Within r2SCAN, MnAl3 (space group P-3m1) is found to have an E_f of -0.20 eV atom⁻¹. Measurements on MnAl3 (phase not stated) find a formation enthalpy of -15.3 kcal/mol (298 K).
Sr2NiScPO3 (space group No. 129) was studied in r2SCAN, where its E_f equals -2.62 eV atom⁻¹.
1T-TiS2 was studied in r2SCAN+rVV10, where its E_f equals -1.52 eV atom⁻¹. In the lab, TiS2 (P-3m1) shows a formation enthalpy of -407 kJ/mol (powder, thermochemical tables of Kubaschewski et al.).
Bi7NbSi8O28 (space group No. 1) was studied in HSEsol, where its E_f equals -2.23 eV atom⁻¹.
Y2CuO4 (space group No. 64) was studied in r2SCAN, where its E_f equals -2.97 eV atom⁻¹.
Within r2SCAN, TbFeSi (space group No. 129) is found to have an E_f of -0.55 eV atom⁻¹.
Within r2SCAN, HfVB4 (space group No. 191) is found to have an E_f of -0.89 eV atom⁻¹.
Fe3IrSi4 (space group No. 146) was studied in r2SCAN, where its E_f equals -0.36 eV atom⁻¹.
Within r2SCAN+rVV10, Cu2HgSnTe2S2 (space group No. 1) is found to have an E_f of -0.25 eV atom⁻¹.
AuSn3Se2 (space group No. 139) was studied in r2SCAN+rVV10, where its E_f equals -0.32 eV atom⁻¹.
Within HSEsol, BaMg7Cd16Se16S8 (space group No. 6) is found to have an E_f of -1.00 eV atom⁻¹.
Within r2SCAN+rVV10, La3Pd2Cu9 (space group No. 71) is found to have an E_f of -0.25 eV atom⁻¹.
Within r2SCAN, CaPdF4 (space group I4/mcm) is found to have an E_f of -2.83 eV atom⁻¹.
Within r2SCAN, V2B3 (space group No. 63) is found to have an E_f of -0.85 eV atom⁻¹. Experimentally, it has a formation enthalpy of -82.5 kcal/mol (298 K).
LaCuSi (space group No. 194) was studied in PBEsol, where its E_f equals -0.62 eV atom⁻¹.
Within r2SCAN+rVV10, NdBiO2Cl2 (space group No. 99) is found to have an E_f of -2.50 eV atom⁻¹.